Computed values

rock-salt rubidium chloride; LDA; K$_0$: 22 GPa; vs experiment: bulk modulus 15.6 GPa (rocksalt, 293 K)
1T-zirconium disulphide (P$\bar{3}$m1); MS2 (remark: without LO-TO splitting); highest phonon wavenumber at q = 0 (without LO–TO splitting): 332 cm-1; vs experiment: highest zone-centre phonon 335 cm⁻¹ (Raman at room temperature)
CrF$_3$ (chromic fluoride) (R$\bar{3}$c); HSEsol; calculated lowest direct bandgap: 5.13 eV
InAlP$_2$ (I$\bar{4}$2d); rVV10; calculated E$_g$: 1.50 eV; vs experiment: Al0.5In0.5P (alloy, F-43m): smallest direct gap 2.69 eV (film, 5 K)
caesium-I; r2SCANh; net magnetic moment μ: 0.00 μB/atom
hexagonal Laves phase YOs$_2$; r2SCAN; net magnetic moment μ: 0.00 μB/atom
Pb$_2$(VO)$_3$(SeO$_3$)$_5$ (Pnma), on the r2SCAN+U structure; PBE0; calculated E$_g$: 4.67 eV; vs experiment: Pb2(VO)3(SeO3)5 (orthorhombic): band gap 3.14 eV
CsCl-type PdIn; PBE0; lattice parameter a: 3.269 angstrom; vs experiment: a = 3.25 Å (B2)
CuSiO3·H2O (R-3); RPBE; local spin moment on Cu: 0.60 Bohr magnetons
CeCoIn5 (P4/mmm); LDA; volume: 21.3 Å³ per atom; vs experiment: volume 22.80 Å³/atom (diffraction)
MnPSe$_3$ (manganese selenophosphate) (R$\bar{3}$); rVV10; volume: 23.8 Å³ per atom
wurtzite aluminium nitride; PBEsol, Reuss's bound at 300 K, on the crystal relaxed again in that; K$_0$: 195 GPa; vs experiment: bulk modulus 194 GPa (4-coordinated)
CaCu5-type lanthanum pentanickel (P6/mmm); r2SCAN+D3; local spin moment on Ni: 0.48 Bohr magnetons
pyrite-type osmium(IV) sulfide (Pa$\bar{3}$); BEEF-vdW; lattice parameter a: 5.684 angstrom; vs experiment: a = 5.63 Å (C2 (pyrite type), diffraction)
Eu$_3$S$_4$ (trieuropium tetrasulfide) (I$\bar{4}$3d); r2SCAN; ΔH$_f$: -2.19 eV per atom
mullite-type BiMn$_2$O$_5$; vdW-DF2; elastic tensor component C$_{33}$: 242 GPa; elastic tensor component C$_{44}$: 68.4 GPa; elastic tensor component C$_{66}$: 62.3 GPa